A neutral Br_I center in a sheet of La₂C₂IBr (supercell size: 24 atoms) was studied in DFT (r2SCAN), where its work function equals 4.64 eV.

A two-dimensional crystal of 4H-SnS₂ (layer count 3) was studied in r2SCAN+D3(BJ), where its cleavage energy equals 0.30 J/m2.

Within MACE-MPA-0 (machine-learned potential), güggenite (Cu₂MgO₃) is found to have a volume of 10.4 Å³/atom. When it is measured, the volume is 9.94 Å³/atom (diffraction).

Within DFT-PBE, a N_O center (site 3 of 8) in SiO₂ (C2, monoclinic) (12.5% N substitution) (remark: doubtful) is found to have a largest spin moment on one atom of 0.551 μB.

Within DFT-PBE, a two-dimensional crystal of 2H-TaS₂ (layer number N = 1) (remark: doubtful: it includes the strain energy of another functional's geometry) is found to have a formation energy of -1.10 eV/atom.

Hg₂CdZnI₈ (I-42m, tetragonal) was studied in PBE+D3(BJ), where its hole mass (harmonic mean over directions) equals 0.558 m_e and its energy of mixing from CdHgI4 and ZnHgI4 in the P-4m2 structure equals -1.525 meV/atom.

In₆Te₇Se (Pm, monoclinic) (middle dopant–dopant configuration) was studied in r2SCAN+D3(BJ), where its density of states within about 0.4 eV of the Fermi level equals 0.220 states/eV per atom and its interaction energy of the pair (negative for attraction) equals 0.024 eV.

Within DFT-PBE, SnTiHf₂Y₄O₁₄ (C2/m, monoclinic) is found to have a mean electron effective mass of 1.71 m_e.

Al₅Ni₃CoRu (Amm2, orthorhombic) was studied in SCAN, where its density of states within about 0.4 eV of the Fermi level equals 0.313 states/eV per atom, its spin polarisation near the Fermi level equals 0.32 % and its largest spin moment on one atom equals 1.223 μB.

Within r2SCAN+rVV10, a two-dimensional crystal of gamma-GaSe (R3m, rhombohedral) (layer count 3) (remark: doubtful) is found to have an ionization energy of 5.54 eV. As measured, GaSe (P-6m2) has an ionisation energy of 5.4 eV (ultraviolet photoemission in ultrahigh vacuum).

Within DFT (r2SCAN), the B2 CdSr(110) surface (11.2 Å thick film) is found to have a density of states within about 0.2 eV of the Fermi level of 0.886 states/eV per atom.

Within PW91, CoAg2Cu (C2/m) (remark: doubtful: it includes the strain energy of another functional's geometry) is found to have a formation energy of 0.39 eV/atom.